Calculated properties

[PBE+D3(BJ)] SnSbF [P-6m2], at 4 GPa: volume = 19.4 Å³ per atom
[PW91] cotunnite-type magnesium hydride: volume = 8.3 Å³ per atom; vs lab value: MgH2 (P42/mnm): volume 10.27 Å³/atom (diffraction)
[HSE06@PBE] AlN [P-6m2]: theoretical smallest direct gap = 2.823 eV; vs lab value: AlN (F-43m): smallest direct gap 5.93 eV (film, spectroscopic ellipsometry)
[DFT-PBE] příbramite (copper antimony diselenide) [Pnma, #62], (010)-plane biaxial strain: -3%: longest distance from Cu to its first shell of neighbours = 2.429 Å, strain normal to the (010) plane = 2.335 %
[PET-OMat-S (machine-learned potential)] In7N2P3As2 [Imm2, #44]: formation energy = -0.04 eV per atom
[DFT-PBEsol] Ir-Al compound IrAl3 [R-3m, #166], -0.8% strain applied along the [1-100] axis: theoretical band gap = 0.00 eV
[Tersoff (force field)] Ge5Si9 [R3m, #160], (10-10)-plane biaxial strain: +3%: volume = 21.8 Å³ per atom
[DFT-PBEsol] AuCdSi (gold cadmium silicide) [Fmmm, #69]: density of states within about 0.2 eV of the Fermi level = 0.378 states/eV per atom
[PW91] TiGeO4 [Pmmm, #47], -1% strain applied along the [100] axis: theoretical smallest direct gap = 1.381 eV
[PET-OMat-S (machine-learned potential)] alpha-zirconium, +2% strain applied along the [11-20] axis: energy relative to the unstrained cell = 2.010 meV/atom, uniaxial stress, positive in tension = 1.266 GPa
[GFN1-xTB (tight binding)] wurtzite InN [P63mc], -2.4% biaxial strain in the (11-20) plane: volume = 17.0 Å³ per atom; vs lab value: unstrained InN (P63mc): volume 15.39 Å³/atom (diffraction)
[WC] lanthanum hexaboride [Pm-3m, #221], under 2 GPa pressure: density of states within about 0.2 eV of the Fermi level = 0.128 states/eV per atom